Simulation summary

Compound; Space group; System; Functional; Volume [Å^3/atom]; measured
ordered Mg0.25Cd0.25Zn0.5O; P3m1; under biaxial strain of -1% in the (11-20) plane; MACE-MPA-0 (machine-learned potential); 13.3; -
defect chalcopyrite cadmium gallium sulfide; I-4; -; MACE-MPA-0 (machine-learned potential); 23.6; volume = 22.37 Å³/atom (diffraction)
Ba4Bi3; I-43d; under biaxial strain of -1.5% in the (111) plane; CHGNet 0.3.0 (machine-learned potential); 44.7; unstrained Ba4Bi3 (I-43d): volume = 41.94 Å³/atom (diffraction)
O2SeV2; I41md; -; GGA-PBEsol; 14.3; -